formula	space group	case	theory	result	measured
Ga5AlN6	P31m	-	r²SCAN	unit-cell parameter a 5.497 Å; c 5.161 Å	-
MgO	Fm-3m	-	GGA-PBE	unit-cell parameter a 4.256 Å; ρ_calc 3.473 g/cm^3; average nearest-neighbor distance ⟨dNN⟩ 2.128 Å; shortest interatomic distance 2.128 Å	a = 4.2 Å (rock salt, powder XRD), density = 3.58 g/cm³ (Irtran 5)
Cd3HgZnSe5	P1	bismuth on the selenium site (site 4 of 6), 1/20 substitution	r²SCAN	unit-cell parameter a 7.460 Å; unit-cell edge length b 7.446 Å; c 11.39 Å; mean dopant-site bond length (CN = 4) 2.798 Å; relative change in volume per atom 1.286 %	-
ZnTlGaO4	R3m	-	GGA-PBEsol	unit-cell parameter a 3.385 Å; c 25.97 Å	-
AlBN2	Pmc21	-	GGA-PBEsol	unit-cell parameter a 2.817 Å; unit-cell edge length b 5.015 Å; c 4.559 Å	-
SnSi2	C2/m	arsenic on the tin site (next to 1 Si and 3 Sn), doped with 12.5% arsenic	r²SCAN	unit-cell parameter a 17.53 Å; unit-cell edge length b 4.063 Å; c 8.260 Å; mean dopant-site bond length (CN = 4) 2.612 Å; relative change in volume per atom -1.288 %	-
CoAgAl2	P4/mmm	-	r²SCAN	unit-cell parameter a 2.875 Å; c 6.673 Å	-
HfWC2	P-6m2	-	LDA	unit-cell parameter a 3.002 Å; c 5.709 Å; ρ_calc 14.40 g/cm^3; average nearest-neighbor distance ⟨dNN⟩ 2.213 Å; avg. distance from C to its 6 NNs 2.247 Å	-
TiMoC	P3m1	-	GGA-PBEsol	unit-cell parameter a 2.987 Å; c 4.775 Å; ρ_calc 7.011 g/cm^3; average nearest-neighbor distance ⟨dNN⟩ 2.102 Å; shortest interatomic distance 2.098 Å	-
SnGe7	R3m	gallium on the tin site, 1/4 substitution	GGA-PBEsol	unit-cell parameter a 4.069 Å; c 40.12 Å; mean dopant-site bond length (CN = 4) 2.441 Å; relative change in volume per atom -1.629 %	-
TiMoSi2	P21/m	-	GGA-PBEsol	unit-cell parameter a 4.829 Å; unit-cell edge length b 3.979 Å; c 5.896 Å; ρ_calc 5.863 g/cm^3; average nearest-neighbor distance ⟨dNN⟩ 2.505 Å; β (conventional cell) 91.36 deg	-
sylvanite AuAgTe4	-	-	GGA-PBEsol	unit-cell parameter a 8.827 Å; unit-cell edge length b 4.308 Å; c 10.13 Å	b = 4.478 Å (X-ray structure refinement, on the paper's own axes)